We ran DFT-PBEsol on tetragonal CdTlAu2Sc4 (P4/mmm, no. 123) (1 + 1 superlattice) and found that its bulk modulus is 89 GPa.
We ran hybrid DFT (HSE06) on orthorhombic Ni4Co4N (Pmm2, no. 25) (2 + 2 superlattice) and found that its calculated band gap is 0.00 eV.
When orthorhombic Ir2TaYSb2 (Pmn21, no. 31) is calculated with DFT (r2SCAN) (remark: doubtful: the result may have an error that comes from the set-up or the analysis), the hole mass (harmonic mean over directions) is 0.477 m_e.
We ran hybrid DFT (HSE06) on trigonal Cu4YLaLi2P4 (P-3m1, no. 164) (2 + 2 superlattice) (remark: doubtful: it includes the strain energy of another functional's geometry) and found that its formation energy is -0.93 eV per atom.
We ran PET-OMat-S (machine-learned potential) on trigonal Mg2Mo2TiZrC2 (P3m1, no. 156) (2 + 2 superlattice) and found that its formation energy is -0.24 eV per atom.
We ran v2-sregTM on tetragonal SnCo2Ca2Si (P4mm, no. 99) (1 + 1 superlattice) and found that its density of states within about 0.4 eV of the Fermi level is 0.736 states/eV per atom.
When hexagonal InPd2CoSb (P-6m2, no. 187) is calculated with DFT (r2SCAN), the density of states within about 0.4 eV of the Fermi level is 0.657 states/eV per atom and the spin polarisation near the Fermi level is -28.15 %.
We ran DFT (r2SCAN) on orthorhombic RuCo3Y2Si2Ge2 (Pmm2, no. 25) (1 + 1 superlattice) (remark: doubtful) and found that its largest spin moment on one atom is 0.629 μB.
We ran MACE-MPA-0 (machine-learned potential) on Mg2Ag3Hg (P-3m1) and found that its elastic constant C44 is 12.80 GPa, its highest zone-centre vibration of the computed cell is 205.9 cm⁻¹, its Poisson's ratio (Hill average) is 0.408, its longitudinal speed of sound in a polycrystal is 3.080 km/s, its transverse speed of sound in a polycrystal is 1.213 km/s and its elastic Debye temperature is 153.8 K.
When orthorhombic SnCdSe (Cmme, no. 67) is calculated with r2SCAN-L (remark: doubtful: it includes the strain energy of another functional's geometry), the formation energy is -0.22 eV per atom.
When rhombohedral SnZnTe2 (R-3m, no. 166) (1 + 1 superlattice) is calculated with PET-OMat-S (machine-learned potential), the shear modulus (Hill average) is 15.03 GPa, the Young's modulus (Hill average) is 40.50 GPa, the Poisson's ratio (Hill average) is 0.347, the longitudinal speed of sound in a polycrystal is 3.142 km/s, the transverse speed of sound in a polycrystal is 1.520 km/s and the elastic Debye temperature is 167.4 K.
We ran mBEEF on Sc2IrCo (Fm-3m) and found that its net magnetic moment is 0.13 μB per atom.
We ran DFT-PBEsol on tetragonal Ni3Pt2Pd2Mn (I4mm, no. 107) (1 + 1 superlattice) and found that its density of states within about 0.4 eV of the Fermi level is 1.324 states/eV per atom, its spin polarisation near the Fermi level is -16.93 % and its largest spin moment on one atom is 3.498 μB.
When rhombohedral Nb2MgC (R-3m, no. 166) is calculated with DFT (r2SCAN), the calculated band gap is 0.00 eV.
When tetragonal PbAlAg2La (I4mm, no. 107) (3 + 3 superlattice) is calculated with DFT (r2SCAN), the formation energy is -0.36 eV per atom.
We ran PET-OMat-S+D3(BJ) (machine-learned potential) on monoclinic SiGeS2Se2 (C2/m, no. 12) (1 + 1 superlattice) and found that its formation energy is -0.42 eV per atom.
When tetragonal Pd2ErYAs2P2 (P4mm, no. 99) (1 + 1 superlattice) is calculated with DFT-PBEsol, the net magnetic moment is 0.30 μB per atom.
We ran DFT-PBEsol on rhombohedral AuAgC2O6 (R-3, no. 148) (1 + 1 superlattice) and found that its formation energy is -0.78 eV per atom.
When ZrSnS2TeSe (Cc) (1 + 1 superlattice) is calculated with SevenNet-l3i5 (machine-learned potential), the bulk modulus is 29 GPa.
We ran hybrid DFT (HSE06) on rhombohedral tungsten diboride (R-3m, no. 166) and found that its volume is 9.5 Å³ per atom. As measured, WB2 (P6/mmm) has a volume of 8.03 Å³/atom (diffraction).
We ran hybrid DFT (HSE06) on MgLaCu2 (P63/mmc) and found that its density of states within about 0.4 eV of the Fermi level is 0.593 states/eV per atom.
When orthorhombic RuFeSi4 (Pmma, no. 51) (2 + 2 superlattice) is calculated with SCAN, the density of states within about 0.4 eV of the Fermi level is 0.319 states/eV per atom.
When tetragonal Nb2LaSi2C (P4/mmm, no. 123) is calculated with WC, the density of states within about 0.4 eV of the Fermi level is 0.562 states/eV per atom.
We ran PET-OMat-S (machine-learned potential) on monoclinic AuAgK2Rb2P2 (C2, no. 5) (1 + 1 superlattice) and found that its elastic Debye temperature is 150.6 K.